Calculated properties

[DFT-PBEsol] L10 IrMn (space group P4/mmm): cell volume per atom = 12.6 A^3/atom; vs expt.: volume 13.53 Å³/atom (diffraction)
[DFT (r2SCAN)] orthorhombic CuMgAgS2 (space group Pccm), at a pressure of 1.5 GPa: cell volume per atom = 19.3 A^3/atom
[rVV10] rhombohedral SnNbHfS6 (space group R3): cell volume per atom = 22.9 A^3/atom
[DFT-PBEsol] TaPdZn2 (space group P4/mmm): cell volume per atom = 14.6 A^3/atom